Compound & Space group & Functional & Remark & Calculated band gap E$_{g}$ [eV] & observed \\
\hline
CsAsO2 & Cc & r²SCAN+rVV10 & - & 3.65 & - \\
Mg2Zr2Se3S2 & P-3m1 & DFT-PBE & - & 0.00 & - \\
Pd2Si & P-62m & DFT-r2SCAN & - & 0.00 & band gap 0 eV (a metal, no gap) \\
Dy$_{2}$O$_{2}$Te & I4/mmm & DFT-r2SCAN & 4f levels left out & 1.44 & - \\
AlCNSi & P3m1 & DFT-r2SCAN & - & 3.88 & - \\
CdIn2Te4 & I-42m & r²SCAN+rVV10 & - & 1.01 & CdIn2Te4 (I-4): band gap 1.27 eV (optical absorption) \\
BeBiF$_{7}$Hg$_{2}$ & Pc & DFT-HSE06 & - & 4.17 & - \\
BFO & Pmn2$_{1}$ & DFT-r2SCAN & - & 9.84 & - \\
AgLiTe & P4/nmm & DFT-HSE06 & - & 1.42 & - \\
CrS$_{3}$Sb & Pnma & DFT-HSE06 & - & 1.71 & band gap 0.9 eV (resistivity against temperature) \\
ErO₆Sc₃ & No. 54 & DFT-PBEsol & 4f levels left out & 4.03 & - \\
BaCu$_{2}$S$_{4}$Sn & P3$_{1}$21 & DD-r²SCANH with spin-orbit coupling & - & 1.60 & band gap 1.96 eV (powder) \\
Br$_{2}$Yb & Pnnm & r²SCAN+rVV10 & - & 0.98 & - \\
Pd$_{3}$Rb$_{2}$Se$_{4}$ & Fddd & DFT-HSE06 & - & 1.67 & - \\
Ba2B3S6Cl & P-6 & DFT-HSE06 & - & 3.41 & - \\
Cl$_{2}$PScZr & P3m1 & r²SCAN+rVV10 & - & 0.00 & - \\